| compound | space group | system | theory | remark | volume [Å³ per atom] | measured |
|---|---|---|---|---|---|---|
| GaPO4 | C2221 | - | hybrid DFT (HSE06) | - | 14.9 | volume = 13.89 Å³/atom (diffraction) |
| rhombohedral YAsO3 | R3m, #160 | - | SevenNet-0+D3(BJ) (machine-learned potential) | - | 17.6 | - |
| tetragonal Zr-Pd-Cu compound ZrPd2Cu | I4/mmm, #139 | - | DFT (LDA) | - | 14.7 | - |
| SrBaSi | P42/mmc | - | DFT (r2SCAN) | - | 40.1 | - |
| orthorhombic ordered NbMo0.5W0.5 | Ama2, #40 | - | DFT-PBEsol | - | 16.7 | - |
| trigonal TlSiO3 | P-31m, #162 | - | DFT-PBEsol | - | 14.6 | - |
| chalcopyrite-type ZnSnSb2 | - | +0.75% equibiaxial strain in (110) | r2SCAN+SOC | - | 31.9 | - |
| cubic Sr3BiO (strontium bismuth oxide) | Pm-3m, #221 | - | HSEsol | - | 26.8 | - |
| cubic Li-Y-Rh-Bi compound LiYRhBi | F-43m, #216 | - | PET-MAD-S 1.6 (machine-learned potential) | - | 19.2 | - |
| BaPt2Al2 | I4/mmm | - | SevenNet-0 (machine-learned potential) | - | 21.3 | - |
| orthorhombic Ga3InP3Sb | Amm2, #38 | - | MACE-MPA-0 (machine-learned potential) | - | 24.3 | - |
| Zn2STe | P-4m2 | +0.8% uniaxial strain along [001] | PET-OMAD-S+D3(BJ) (machine-learned potential) | - | 22.7 | - |
| rhombohedral Be2HgZnS4 (beryllium mercury zinc sulfide) | R3m, #160 | - | OFR2 | - | 18.1 | - |
| AgCu2SbO4 | I-42m | - | B1WC | - | 13.4 | - |
| trigonal CsLiGeF6 | P312, #149 | - | DFT (r2SCAN) | - | 16.7 | - |
| tetragonal AgCd2InSe4 (silver cadmium indium selenide) | I-42m, #121 | - | optB88-vdW | - | 29.8 | - |
| Bi2Se2Te | Immm | - | rev-vdW-DF2 | - | 33.5 | Bi2Se2Te (R-3m): volume = 29.43 Å³/atom (diffraction) |
| WC-type TaC | P-6m2, #187 | - | DFT-PBEsol | - | 11.3 | TaC (Fm-3m): volume = 11.04 Å³/atom (diffraction) |
| 3R-AgAlO2 | - | external pressure of 6 GPa | PET-OMAD-S (machine-learned potential) | - | 10.6 | AgAlO2 (P63/mmc) at ambient pressure: volume = 11.09 Å³/atom (diffraction) |
| CsAuC2 | P4/mmm | - | DFT (r2SCAN) | - | 29.8 | - |
| monoclinic Pt-Pd-Au compound Pt4PdAu | P2/m, #10 | - | OFR2 | - | 15.3 | - |
| triclinic Cd2SiGePSbAs2 | P1, #1 | - | DFT (r2SCAN) | - | 25.3 | - |
| NbO | Pm-3m | -0.5% uniaxial strain along [111] | OFR2 | - | 12.3 | unstrained NbO (Pm-3m): volume = 12.44 Å³/atom (diffraction) |
| tetragonal Sc-Zr-Ru-Co compound ScZrRuCo | P4mm, #99 | -2.4% equibiaxial strain in (100) | DFT (r2SCAN) | - | 15.7 | - |
| tetragonal Ti-V-Ru compound TiVRu2 | P4/mmm, #123 | - | DFT (r2SCAN) | - | 13.9 | - |
| orthorhombic VBiTe (vanadium bismuth telluride) | Pmn2_1, #31 | - | hybrid DFT (HSE06) | not the ground state | 26.8 | - |
| trigonal GaAlBAs3 | P3m1, #156 | +1.5% equibiaxial strain in (0001) | DFT (r2SCAN) | - | 20.3 | - |
| rhombohedral PbGe2Si2 | R3m, #160 | - | DFT-PBEsol | - | 24.7 | - |
| trigonal AgAlS2 (silver aluminum sulfide) | P3m1, #156 | -0.75% equibiaxial strain in (11-20) | PET-OMAD-S (machine-learned potential) | - | 17.7 | unstrained AgAlS2 (P3m1): volume = 18.14 Å³/atom (diffraction) |
| monoclinic Y2AlInO6 (yttrium aluminum indium oxide) | Cm, #8 | - | DFT-PBEsol | - | 12.7 | - |
| orthorhombic CoPtSi2 (cobalt platinum silicide) | Pmc2_1, #26 | - | hybrid DFT (HSE06) | - | 13.0 | - |
| tetragonal Zr-Zn-Ga compound ZrZnGa2 | P4/mmm, #123 | external pressure of 1.5 GPa | DFT (r2SCAN) | - | 16.3 | - |